compound, space group, case, method, remark, heat of formation [eV per atom], experimental value
CsTlIn2Br4, P2/m, -, DFT (PBEsol), -, -1.02, -
MgZnGeO4, Imma, -, r2SCAN+D3(BJ)-ATM, -, -2.17, -
YZrAl₆, P6̄m2, -, DFT (PBEsol), -, -0.43, -
Y₂ZnAl, Fm3̄m, -, HSE06 hybrid DFT, doubtful: it includes the strain energy of another functional's geometry, -0.47, -
TiPtGa, P6₃/mmc, -, r2SCAN+SOC, -, -0.88, -
Ni2In-type CaH₂, -, initially P63/mmc, PET-OMAD-S (machine-learned potential), -, -0.58, "CaH2 (Pnma): formation enthalpy -181.5 kJ/mol (single crystal, 298 K)"
Na3LiCu4S4, C2/m, -, r2SCAN meta-GGA, -, -0.80, -
ordered Cd₀.₂Hg₀.₂Zn₀.₆Te, Imm2, -, AM05, doubtful: it includes the strain energy of another functional's geometry, -0.35, -
Sr₂Ga₃Al₄Si, P4̄m2, -, DFT (PBEsol), -, -0.33, -
LiLa₂FeO₆, R3̄, -, DFT (PBEsol), not the ground state, -2.61, -
BaMgCu₂V₂O₈, P3̄, -, HSE06 hybrid DFT, -, -2.28, -
Pt₂AgIn, P4/mmm, -, RPA@r2SCAN, -, -0.37, -
P₂Te₅, C2/m, -, mBEEF, doubtful: it includes the strain energy of another functional's geometry, 0.18, -
Cd₄SnTe₅, Imm2, -, r2SCAN+D3(BJ), -, -0.39, -
Cs₂NiPdCoS₄, C2/m, -, MACE-MPA-0 (machine-learned potential), doubtful: it relaxed to a cell whose proportions differ from the given one's by over 8%, -0.72, -
trigonal Ti₂C, R3̄m, -, WC, doubtful: it includes the strain energy of another functional's geometry, -0.72, -
Ta₂VCu, P4₂/mmc, -, r2SCAN+D3(BJ), -, 0.14, -
GaAl4N3As2, R3m, -, HSE06 hybrid DFT, -, -0.73, -
LaYPtZn, Amm2, -, DFT (PBEsol), -, -0.71, -
Na₂LaTlI₆, R3, -, r2SCAN meta-GGA, -, -1.58, -
Ca₃SnTe₄, I4̄2m, -, HSE06 hybrid DFT, -, -1.18, -
AgGa₄AlS₈, P4̄2m, -, HSE06 hybrid DFT, -, -0.82, -
Ba₂Cu₃O₅, Cmmm, -, DFT (PBEsol), -, -1.47, -
karrooite (MgTi2O5), Cmcm, -, DFT (PBEsol), -, -3.08, "formation enthalpy -2509 kJ/mol (298 K, NIST-JANAF thermochemical tables)"
ScTaP₂, I4₁/amd, -, DFT-LDA, doubtful: it includes the strain energy of another functional's geometry, -1.10, -
ScRhNiLi, F4̄3m, -, vdW-DF-cx, -, -0.38, -
In₄Ga₂P₃Bi₃, Pmm2, -, r2SCAN+D4, -, -0.13, -
BiGaWO6, P312, -, r2SCAN meta-GGA, -, -1.96, -
SnGe₂Se₆, C2/c, -, MACE-MPA-0+D3(BJ) (machine-learned potential), -, -0.26, -
Hf2SnSe5Te, Cm, -, DFT (PBEsol), doubtful: it includes the strain energy of another functional's geometry, -0.90, -
RuTaCN, Amm2, -, DFT (PBEsol), -, -0.23, -
Cs₂TaOF₅, I4mm, -, DFT (PBEsol), -, -3.09, -